[DFT (PBEsol)] LaRuSi (space group P4/nmm, tetragonal): resistivity at 300 K of a square wire 8 nm wide = 43.9 μΩ cm
[r²SCAN+U] Fe3Na5O10Sb2 (space group P1, triclinic): calculated least direct gap = 1.61 eV, calculated band gap with spin-orbit coupling = 1.27 eV
[r2SCAN meta-GGA] Sr3Al2O6 (space group I4/mmm): magnetic moment = 0.00 μB/atom
[DD-r²SCANH with spin-orbit coupling] spinel Ga2O4Zn: calculated band gap = 5.58 eV
[r²SCAN+rVV10] ordered Mg0.75Zn0.25Te (space group P-43m, cubic): shear modulus = 15 GPa, Young's modulus = 40 GPa
[r2SCAN meta-GGA] OZn (remark: without LO-TO splitting): highest zone-center phonon = 544 cm-1 [experiment: highest zone-centre phonon 552 cm⁻¹ (the silent B1 mode, at 10 K, by inelastic neutron scattering, on a single crystal)]
[r2SCAN meta-GGA] Hf2SnN MAX phase (space group P63/mmc): bulk modulus = 161 GPa
[r2SCAN meta-GGA] CoRu2S4 (space group R3m): calculated band gap = 0.00 eV
[a model fitted to full electron-phonon transport (PBEsol, on bands fitted to HSE06's, with spin-orbit coupling)] HfRbSe3Tl (space group P21/m, monoclinic): best power factor with holes, as a mean over directions, by a model fitted to full matrix elements = 3.2 μW/(cm K²)
[HSE06 hybrid DFT] Ag2HgGeTe3S (space group Cm): least vertical distance from the electrons' band to the next, near its edge, in HSE06, up to 5 eV = 1.22 eV
[r2SCAN meta-GGA] As3LaRh6Si (space group P-6m2, hexagonal): volume = 15.6 Å³/atom
[Meep, on r²SCAN+rVV10] SrHgPb (space group P63mc): wire-grid extinction ratio at 248 nm = 17.8 dB, wire-grid transmittance at 248 nm = 44 %